## PbCd4Te5 (space group No. 160)
GW (G0W0@PBEsol) results
calculated direct gap E_g,dir: 1.414 eV

## BaCaBiBr (space group R-3m)
HSE06 results
calculated direct gap E_g,dir: 2.463 eV

## Rb2PbCd2Se4 (space group C2/m), at 4 GPa
M05 results
calculated direct gap E_g,dir: 3.451 eV
median ħω of optical transitions: 6.416 eV

## Li2AgTaSe2S2 (space group No. 42)
GW (G0W0@HSE06) results
calculated direct gap E_g,dir: 3.464 eV

## RbNbO3 (space group No. 160), constrained to the KNbO3 lattice
MN15 results
calculated direct gap E_g,dir: 6.144 eV

## Ca2ZrS2Se2 (space group No. 139)
HSE06 results
calculated direct gap E_g,dir: 0.894 eV

## NaO2I (space group C2/c)
MGGAC results
calculated direct gap E_g,dir: 1.437 eV

## delta-GaSe, +1.2% [11-20]/[0001] shear strain
LDA results
calculated direct gap E_g,dir: 0.813 eV
experiment: GaSe (P63mc): band gap 3.5 eV (film, 1 layer, 77 K, scanning tunnelling spectroscopy)

## pyrochlore Bi2Sn2O7 (space group No. 227), uniaxial strain ∥ [110]: +1%
M08-SO results
calculated direct gap E_g,dir: 6.598 eV
median ħω of optical transitions: 10.29 eV

## Ba2H3Br (space group P-3m1)
HSE06 results
calculated direct gap E_g,dir: 3.460 eV

## Sr3Sb2O8 (space group No. 166), +1% equibiaxial strain in (0001)
GW (G0W0@r²SCAN) results
calculated direct gap E_g,dir: 5.082 eV

## GaAl5P5As (space group No. 156), -1.2% equibiaxial strain in (0001)
r2SCAN results
calculated direct gap E_g,dir: 2.398 eV